Compound	Space group	Case	expt.	Theory	Remark	Result
MnPd3Pt4	C2/m	-	-	r²SCAN + SOC	-	magnetic anisotropy constant 0.73 MJ/m³; magnetic anisotropy energy 0.54 meV per magnetic atom; spin magnetisation 0.11 T
MgPd2Pt4	C2/m	-	-	DFT (r2SCAN)	-	field gradient's asymmetry (Pd) 0.09
La3NiIr2Sn3	P-62m	-	-	DFT (r2SCAN)	-	field gradient's asymmetry (La) 0.08
Sr3TeS2	P-3m1	-	-	HSE06 + SOC	-	undoped conductivity over relaxation time (a, 900 K) 2.3e-05 ×10¹⁸ per Ω m s; undoped conductivity over relaxation time (c, 900 K) 1.4e-05 ×10¹⁸ per Ω m s
Na2HgSnI6	R3	-	-	r²SCAN+rVV10	-	field gradient Vzz (Hg) 50.7 ×10²¹ V/m²; field gradient's asymmetry (Hg) 0.00; quadrupole coupling size (Hg) 474 MHz; highest NQR line (Hg) 237 MHz
CsCeSe2	P6_3/mmc	-	-	hybrid DFT (HSE06)	-	calculated least direct gap 2.99 eV
W (110) contact to monolayer BiOI	-	-	-	r²SCAN+rVV10 with HSE06 band edges	this method failed a lab check: a barrier's change between two contacts, against spectra	electron barrier -0.669 eV
double perovskite Cs2TlAgBr6	-	on the HSE06 structure	band gap 0.95 eV	G0W0@HSE06	-	calculated band gap 0.87 eV